Simulation summary

The (010) surface of CsVO3 (Pbcm) was studied in r²SCAN, where its VBM depth below vacuum equals 6.19 eV.
monoclinic Cu2ZnSiTeS3 (Cm) was studied in r²SCAN, where its magnetic moment per atom equals 0.00 μB per atom.
triclinic Pb2Re2O9 (P-1) was studied in HSE06, where its calculated E_g equals 3.67 eV.
orthorhombic InSi2P (Pmn21) was studied in r2SCAN+rVV10, where its bulk modulus B equals 81 GPa.
Within Boltzmann equation in PET-MAD, on a structure that the potential relaxed and DFT didn't, cubic Zn3BeTe4 (P-43m) (temperature: 300) is found to have a fractional contribution of the wave-like channel to κ_ph at T = 300 K from the BTE using a machine-learning potential (MLP) of 0.94 %, a 4ph share of the total scattering rate of heat-carrying phonons at 300 K (phonon BTE with an ML potential) of 17.1 %, a Λ at κ_cum/κ_L = 0.5 (MLP-based phonon BTE, 300 K) of 453.1 nm, a BTE-calculated a-axis lattice thermal conductivity κ_L at T = 300 K using a machine learning potential (MLP) of 19.80 W/m·K, a κ_ph,b (300 K, MLIP + BTE) of 19.80 W/m·K and a MLIP-based BTE lattice thermal conductivity along c at 300 K of 19.80 W/m·K.
cubic barium metastannate (Pm-3m) (temperature: 300) was studied in Boltzmann equation in PET-MAD, on a structure that the potential relaxed and DFT didn't, where its fractional contribution of the wave-like channel to κ_ph at T = 300 K from the BTE using a machine-learning potential (MLP) equals 3.19 %, its 4ph share of the total scattering rate of heat-carrying phonons at 300 K (phonon BTE with an ML potential) equals 9.9 %, its Λ at κ_cum/κ_L = 0.5 (MLP-based phonon BTE, 300 K) equals 12.5 nm, its BTE-calculated a-axis lattice thermal conductivity κ_L at T = 300 K using a machine learning potential (MLP) equals 8.98 W/m·K, its κ_ph,b (300 K, MLIP + BTE) equals 8.98 W/m·K and its MLIP-based BTE lattice thermal conductivity along c at 300 K equals 8.98 W/m·K. In the lab, it shows a thermal conductivity of 9.7 W/(m K) (ceramic, 298 K, 95% dense, laser flash) and a thermal conductivity of 13.2 W/(m K) (single crystal, 300 K, 3-omega).
monoclinic Tl2Zn3Te4 (C2/c) was studied in r²SCAN, where its enthalpy of formation equals -0.46 eV/atom.
Within r²SCAN, trigonal Sc6O5N (P-3m1) is found to have an average volume per atom of 11.0 Å³/atom.